Calculated properties

| formula | space group | system | method | calculated minimum vertical band gap [eV] | experimental value |
|---|---|---|---|---|---|
| trigonal SbI₃ | - | +1% biaxial strain parallel to (0001), zero out-of-plane strain | HSE06@PBE | 2.580 | unstrained SbI3 (R-3): band gap 2.3 eV |
| BaSnHf₂O₆ | P4/mmm, #123 | - | DFT (r2SCAN) | 3.563 | - |
| hexagonal ZnTe | P6₃mc, #186 | - | PBE+D3 | 1.193 | ZnTe (P63mc): band gap 2.3 eV (nanostructure, micro-photoluminescence of single nanowires at room temperature) |
| In₂GaAl₂Sb₅ | Cm, #8 | -3% equibiaxial strain in (001) | DFT (r2SCAN) | 0.844 | - |
| LuNbO4 | P2/c | - | HSE06@PBE | 5.682 | - |
| Ba₃Si₆N₂O₁₂ | P-3, #147 | +2% [1-100] uniaxial strain | HSE06@PBE | 6.536 | - |
| GeSi₂N₄ | Pm, #6 | uniaxial ε_[010] = +2%, ε⊥ = 0 | HSE06+D3(BJ) | 5.340 | - |
| corundum-type In₂O₃ | - | +2.25% [11-20] uniaxial strain | DFT (PBEsol) | 1.061 | unstrained In2O3 (Ia-3): optical gap 3.7 eV |
| BN | F-43m, #216 | -1.5% equibiaxial strain in (111) | GW (G₀W₀@PBE) | 10.77 | BN (hexagonal (layered), P63/mmc): smallest direct gap 6.42 eV (film, 300 K, photocurrent excitation spectroscopy) |
| Mg2TiSn3O10 | Cm | +2.25% biaxial strain in the (001) plane, other dimensions held | DFT-LDA | 2.493 | - |
| Cs₄HfGeCl₁₂ | R-3m, #166 | - | hybrid DFT (HSE06) | 3.964 | - |
| In₂GaP₃ | Cm, #8 | -1% equibiaxial strain in (001) | DFT (PBEsol) | 0.864 | - |
| W3MoS6Se2 | P3m1 | - | rSCAN | 1.214 | - |
| sapphire (Al₂O₃) | - | -2.4% equibiaxial strain in (0001) | DFT-LDA | 6.734 | unstrained Al2O3 (sapphire, R-3c): band gap 9.0 eV |
| CaSrHf₂O₆ | Amm2, #38 | - | PBE0@PBE | 6.824 | - |
| ordered W₀.₅Mo₀.₅O₃ | - | ultrathin sheet | HSEsol | 1.841 | - |
| MgCd₂Te₃ | P3m1, #156 | -1% equibiaxial strain in (0001) | HSE06@PBE | 1.913 | - |
| ordered Zr₀.₂₅Ti₀.₇₅O₂ | Cmmm, #65 | -2.4% biaxial strain parallel to (010), zero out-of-plane strain | vdW-DF | 2.097 | - |
| ordered Hf₀.₅Zr₀.₅O₂ | P-4m2, #115 | +1% equibiaxial strain in (001) | DFT (PBE) | 4.268 | - |
| ZnSnO₂ | Pmm2, #25 | at 6 gigapascals | PBE0@PBE | 2.285 | - |
| Ca₂PI | R-3m, #166 | -1.2% [11-20] uniaxial strain | HSE06@PBE | 2.832 | - |
| InAlN2 | P3m1 | - | HSE06@PBE | 2.083 | Al0.5In0.5N (alloy, wurtzite, P63mc): optical gap 2.56 eV (film, sputtered on sapphire, degenerate n-type 10^20-10^21 cm-3, Burstein-Moss shifted) |
| α-NaAlO₂ | R-3m, #166 | in the CuAlO₂ lattice | rSCAN | 2.958 | - |
| GaS | - | ultrathin sheet, in-plane εxx = εyy = +1.5% | PBE0@PBE | 3.744 | - |